1. Ag1 In1 S1 Se1 (space group I2$_{1}$2$_{1}$2$_{1}$): PBE V/N 27 A^3/atom
2. SbNbCl8 (space group P2): PBE+D3(BJ) V/N 28 A^3/atom
3. Ag1 Cr1 Se1 Te1 (space group R3m): PET-OMat-S (machine-learned potential) V/N 28 A^3/atom
4. In3 O6 Sc1 (space group Pc): SCAN V/N 12 A^3/atom
5. tetragonal SrZrO$_{3}$ (space group I4/mcm): PBE V/N 14 A^3/atom; vs lab value: SrZrO3 (Pnma): volume 13.79 Å³/atom (diffraction)
6. rock-salt NaCl (space group Fm-3m): MACE-MPA-0 (machine-learned potential) V/N 23 A^3/atom; vs lab value: volume 22.43 Å³/atom (diffraction)
7. ordered Sr$_{2}$TiTa$_{0.5}$Nb$_{0.5}$O$_{6}$ (space group I4/mmm): PBEsol V/N 12 A^3/atom
8. ordered Sc$_{0.5}$In$_{0.5}$N (space group C2/m): MACE-MPA-0 (machine-learned potential) V/N 12 A^3/atom
9. Sn3CGe2 (space group P3m1): PBE V/N 25 A^3/atom
10. Ge1 Hf1 O4 (space group Cmmm): PBE V/N 11 A^3/atom; vs lab value: Ge1 Hf1 O4 (I41/a): volume 10.34 Å³/atom (diffraction)
11. MnPtAs (space group F-43m): MACE-MPA-0 (machine-learned potential) V/N 18 A^3/atom
12. ordered Cs$_{0.5}$K$_{1.5}$PdCl$_{4}$ (space group Fmmm): PET-OMAD-S (machine-learned potential) V/N 30 A^3/atom
13. ordered AgMg$_{2}$GaSe$_{1.5}$S$_{2.5}$ (space group P1): PET-MAD-S 1.6 (machine-learned potential) V/N 23 A^3/atom
14. Ca1 Hf2 O6 Pb1 (space group Pmm2): SevenNet-0+D3(BJ) (machine-learned potential) V/N 14 A^3/atom
15. Pb1 Si2 Sn1 (space group P3m1): LAK V/N 30 A^3/atom
16. Ag1 As1 Na2 (space group Cmcm): LDA V/N 21 A^3/atom; vs lab value: Ag1 As1 Na2 (C2221): volume 22.60 Å³/atom (diffraction)